Relaxed structures from a DFT study of GaSb (F-43m) with Ge on 6.25% of the Sb sites (1.1×10²¹ cm⁻³); periodic array of neutral dopants, at the undoped r2SCAN+rVV10 lattice

They can include metastable forms, forms that only their symmetry keeps from distorting, and reference structures, such as a clean host or a free molecule. Many lattices were held, and may come from another functional.

A doped cell (Ga16GeSb15), relaxed in r2SCAN on the undoped crystal's lattice:
{"group": "I-43m", "cell": {"a": 12.209}, "sites": [["Ga", "8c", 0.1163, 0.1163, 0.8837], ["Ga", "24g", 0.1253, 0.3741, 0.6259], ["Ge", "2a", 0, 0, 0], ["Sb", "6b", 0, 0, 0.5], ["Sb", "24g", 0.0011, 0.248, 0.752]]}
